{"formula": "Mo3ReS8", "sg": "Pm", "case": "+1.6% biaxial strain in the (001) plane", "xc": "LDA+SOC", "density of states within about 0.4 eV of the Fermi level [states/eV per atom]": 0.259}
{"formula": "Cd4Hg2STe5", "sg": "P3m1", "xc": "Stillinger-Weber (force field)", "elastic constant C44 [GPa]": 17.33, "Poisson's ratio (Hill average)": 0.314, "longitudinal speed of sound in a polycrystal [km/s]": 3.310, "transverse speed of sound in a polycrystal [km/s]": 1.722, "elastic Debye temperature [K]": 180.3}
{"formula": "MnNi3GaSi", "sg": "Pmma", "xc": "PBE", "formation energy [eV/atom]": -0.36}
{"formula": "VCuBr2F", "sg": "P2/m", "case": "at 10 GPa", "xc": "PET-OMat-S (machine-learned potential)", "volume [Å³/atom]": 18.1}
{"formula": "VSiC2", "sg": "P3m1", "xc": "PW91", "density of states within about 0.4 eV of the Fermi level [states/eV per atom]": 0.415, "spin polarisation near the Fermi level [%]": 19.68, "largest spin moment on one atom [μB]": 0.652}
{"formula": "6H-SiC", "sg": "P63mc", "xc": "LDA", "computed smallest direct gap [eV]": 3.157, "measured": "SiC (3C, F-43m): smallest direct gap = 6.0 eV (298 K)"}
{"formula": "BaNbO3", "sg": "P63/mmc", "xc": "LDA", "density of states within about 0.4 eV of the Fermi level [states/eV per atom]": 0.227}
{"formula": "Pb3Nb2O8", "sg": "C2", "xc": "HSE06", "computed band gap [eV]": 4.08, "measured": "Pb3Nb2O8 (phase not stated): band gap = 2.72 eV"}
{"formula": "Y6Co5In2Ga15", "sg": "C2/m", "xc": "PBE", "magnetic moment [μB/atom]": 0.03}
{"formula": "CsRbLi4Cl6", "sg": "C2/m", "xc": "PBE", "electron effective mass [m_e]": 0.44}
{"formula": "B2 RuAl", "case": "-4.5% uniaxial strain along [001], other dimensions held", "xc": "LDA", "remark": "without LO-TO splitting", "highest zone-center phonon [cm-1]": 358}
{"formula": "GaBAs2", "sg": "R3m", "case": "-1.5% biaxial strain in the (0001) plane", "xc": "PET-OMAD-S (machine-learned potential)", "energy relative to the unstrained cell [meV/atom]": 4.846, "mean in-plane stress, positive in tension [GPa]": -2.868}
{"formula": "willemite-II Si3N4", "sg": "I-43d", "case": "at 10 GPa", "xc": "HSE06@PBE", "computed band gap [eV]": 5.60, "measured": "Si3N4 (amorphous) at ambient pressure: band gap = 5.0 eV (approximate value)"}
{"formula": "HgZnS2", "sg": "P3m1", "case": "-0.5% biaxial strain in the (10-10) plane", "xc": "PET-OMAD-S+D3(BJ) (machine-learned potential)", "energy relative to the unstrained cell [meV/atom]": 0.355, "mean in-plane stress, positive in tension [GPa]": -0.524}
{"formula": "Ti2Rh5Cu2Al5", "sg": "P4mm", "xc": "rev-vdW-DF2", "computed band gap [eV]": 0.00}
{"formula": "ordered Ga0.75Al0.25As", "sg": "Amm2", "xc": "PBEsol", "volume [Å³/atom]": 23.0}
{"formula": "WS2", "sg": "P63/mmc", "case": "+3% uniaxial strain along [11-20]", "xc": "PBEsol", "remark": "doubtful: it includes the strain energy of another functional's geometry", "energy relative to the unstrained cell [meV/atom]": 12.39}
{"formula": "TaMoW2", "sg": "P2/m", "xc": "AM05", "density of states within about 0.2 eV of the Fermi level [states/eV per atom]": 0.369, "mean Fermi velocity [10⁵ m/s]": 7.807}
{"formula": "CuAu-ordered Ga2PAs", "sg": "P-4m2", "xc": "HSE06@PBE", "computed band gap [eV]": 1.85, "measured": "Ga2PAs (alloy, F-43m): band gap = 2.0 eV (300 K)"}
{"formula": "L10 PdZn", "xc": "PBE", "density of states within about 0.2 eV of the Fermi level [states/eV per atom]": 0.225, "mean Fermi velocity [10⁵ m/s]": 10.49}
{"formula": "ordered Hf0.5Zr0.5O2", "sg": "Pmmn", "case": "-3% biaxial strain in the (001) plane, other dimensions held", "xc": "PBEsol", "electron effective mass [m_e]": 0.94}
{"formula": "ordered Sn0.5Si0.5Se2", "sg": "I-4", "xc": "PBE", "remark": "doubtful", "hole mass (harmonic mean over directions) [m_e]": 0.746}
{"formula": "NbBSi2", "sg": "R3m", "xc": "PET-OMat-S (machine-learned potential)", "remark": "doubtful: it relaxed to a cell whose proportions differ from the given one's by over 8%", "formation energy [eV/atom]": 0.11}
{"formula": "wurtzite InP", "xc": "LDA", "elastic constant C33 [GPa]": 138.3, "elastic constant C44 [GPa]": 27.58, "Poisson's ratio (Hill average)": 0.296, "Vickers hardness (empirical estimate) [GPa]": 5.047, "longitudinal speed of sound in a polycrystal [km/s]": 4.869, "transverse speed of sound in a polycrystal [km/s]": 2.622, "measured": "InP (F-43m): Poisson's ratio = 0.36, Knoop hardness = 5.4 GPa, longitudinal speed of sound = 5.13 km/s; InP (zincblende, F-43m): transverse speed of sound = 3.103 km/s (300 K, one of two shear modes)"}